IrS2 (Pa-3) was studied in PBE+D3(BJ), where its density equals 9.250 g/cm³, its mean distance to the nearest neighbour equals 2.347 Å, its lattice constant a equals 5.688 Å and its shortest distance from Ir to another atom equals 2.347 Å. Measurements on IrS2 (Pnma) find a density of 8.43 g/cm³ (300 K).

Within MS2, monoclinic lanthanum tantalate (LaTaO4) (P21/c) is found to have a theoretical band gap of 2.92 eV.

Within HSEsol, Li2H6SeSO10 (P1) is found to have a theoretical smallest direct gap of 6.062 eV.

brannerite-type zinc metavanadate (-2.4% uniaxial strain parallel to [010]) was studied in r2SCAN, where its volume equals 11.0 Å³ per atom. In the lab, unstrained ZnV2O6 (C2) shows a volume of 11.07 Å³/atom (diffraction).

double perovskite Ba2CoMoO6 was studied in r2SCAN, where its net moment equals 0.30 μB per atom.

Within r2SCAN, tetragonal LiSr2ReO6 (P4/mmm) (P4/mmm ordering, 67% unlike pairs) is found to have a density of 6.325 g/cm³ and a mean distance to the nearest neighbour of 2.067 Å.

Within PBEsol, hexagonal ZrMoN2 (P-6m2) is found to have a density of 7.111 g/cm³, a mean distance to the nearest neighbour of 2.092 Å, a lattice constant a of 3.624 Å, a lattice constant c of 4.418 Å and a mean distance from the Mo site to its 5 nearest neighbours of 2.139 Å.

Within PBE, Ag3Ge (Pm-3m) is found to have a volume of 17.9 Å³ per atom.

B2 cobalt aluminide (Pm-3m) was studied in PBEsol, where its shear modulus (Hill average) equals 118.9 GPa, its Young's modulus (Hill average) equals 296.3 GPa, its elastic constant C11 equals 303.9 GPa, its elastic constant C12 equals 139.7 GPa and its elastic constant C44 equals 152.4 GPa. When it is measured, the Young's modulus is 294 GPa (B2).

RbK5NiBi5 (Pmmn) was studied in PBE, where its net moment equals 0.00 μB per atom.

Ag2TaNbO6 (R3) was studied in MACE-MPA-0 (machine-learned potential) (remark: without LO-TO splitting), where its top optical phonon equals 868 cm⁻¹.

cubic K2ReBr6 (Fm-3m) was studied in HSE06@PBE (remark: not the ground state), where its net moment equals 0.33 μB per atom.